DFT results

DFT (LDA) gives GaInAs2 (R-3m) a calculated band gap of 0.00 eV. In experiments on Ga0.5In0.5As (alloy, F-43m), the band gap is 0.75 eV.

r2SCAN+SOC gives BaCuZnSn (R3m) a volume of 26.0 Å³ per atom.

r2SCAN+SOC gives CaMgGa3 (I-4m2, No. 119) a formation energy of -0.44 eV per atom.

DFT-PBEsol predicts that Ir5Pt (Cmmm, No. 65) has a density of states within about 0.2 eV of the Fermi level of 1.018 states/eV per atom, a shear modulus (Hill average) of 210.9 GPa, a Young's modulus (Hill average) of 531.2 GPa, a Poisson's ratio (Hill average) of 0.259, a longitudinal speed of sound in a polycrystal of 5.369 km/s and a transverse speed of sound in a polycrystal of 3.061 km/s.

DFT-PBEsol gives LaLu3N2Se2F2 (Cm, No. 8) a calculated band gap of 1.55 eV.

DFT-r2SCAN gives CaCu4Zn2 (I4/mmm, No. 139) a resistivity at 300 K of 11.8 μΩ cm.

MACE-MPA-0 (machine-learned potential) predicts that sodium cadmium phosphate (NaCdPO4) (I-4, No. 82) has a lowest optical phonon at the zone centre (negative if imaginary) of 106.6 cm⁻¹.

r2SCAN+D3(BJ)+SOC gives Zn2Sn2AsBi3 (C2) a formation energy of 0.02 eV per atom.

vdW-DF-cx predicts that Y2SbTe (R3m) has a density of states within about 0.2 eV of the Fermi level of 0.613 states/eV per atom and a mean Fermi velocity of 3.482 10⁵ m/s.

DFT-r2SCAN predicts that LiZrRhSn (F-43m, No. 216) ((001) biaxial strain, ε = -0.75%) has a density of 8.001 g/cm³, a mean distance to the nearest neighbour of 2.783 Å, a shortest distance from Sn to its first shell of neighbours of 2.783 Å, a longest distance from Sn to its first shell of neighbours of 2.783 Å and a strain normal to the (001) plane of 0.810 %.

MS0 gives 4H-silicon carbide a volume of 10.4 Å³ per atom. When SiC (R3m) is measured, the volume is 10.33 Å³/atom (diffraction).

HSE12s gives Nb6IrPd (I4/mmm, No. 139) a volume of 16.9 Å³ per atom.